DFT results

Within PBE, ordered W0.5Mo0.5N [Pmma, #51] (+2.4% isotropic strain within the (010) plane) is found to have an average in-plane stress (σ_xx + σ_yy)/2 (tensile > 0) of 16.63 GPa.

Within r2SCAN, Cd3STe2 [Cm, #8] is found to have a cell volume per atom of 31.7 Å³ per atom.

Au6CSi2 [P-62m, #189] was studied in PBEsol, where its density equals 14.19 g/cm^3, its lattice parameter along the a axis equals 7.797 Å and its cell parameter along the c axis equals 2.778 Å.

ordered Mg0.5Zn0.5O [P-4m2, #115] (under +1.8% shear between [100] and [001]) was studied in rigid-ion Morse (force field), where its strain energy equals 0.753 meV atom⁻¹ and its shear stress component equals 1.125 GPa.

InGa3Al2P6 [Cm, #8] (at the lattice parameters of InGa3Al2As6) was studied in PBEsol, where its theoretical minimum direct band gap equals 0.560 eV.

Be2Cd2SeTe3 [R3m] was studied in PET-MAD-S 1.6 (machine-learned potential), where its min. optical phonon freq. at Γ (imag. as negative) equals 30.67 cm-1.

HgSe [Fm-3m, #225] (at the lattice parameters of PbSe) was studied in PBEsol, where its average distance from each atom to its closest neighbor equals 3.051 Å and its Hg-site bond length averaged over the 6 nearest neighbours equals 3.051 Å.

ordered Sc0.25Al0.75N [Cm, #8] (-1% isotropic strain within the (100) plane) was studied in vdW-DF2, where its orientationally averaged effective hole mass (harmonic average) equals 3.247 m_0.

L12 NbRh3 was studied in PBE, where its ΔH_f equals -0.54 eV per atom.

Experiment gives MgO (Fm-3m) a volume of 9.35 Å³/atom (300 K, diffraction). Within LDA, MgO [Pm-3n] is found to have a cell volume per atom of 14.1 Å³ per atom.

Within CHGNet 0.3.0 (machine-learned potential), a 2D form of SnSSe (biaxial strain ε_∥ = -2%) is found to have a strain energy of 3.025 meV atom⁻¹ and a mean in-plane 2D stress (positive = tensile) of -0.631 N/m.

Within PET-OMat-S (machine-learned potential), ScSn3Si4 [Pm-3m, #221] (+0.75% isotropic strain within the (001) plane) is found to have a cell volume per atom of 22.4 Å³ per atom.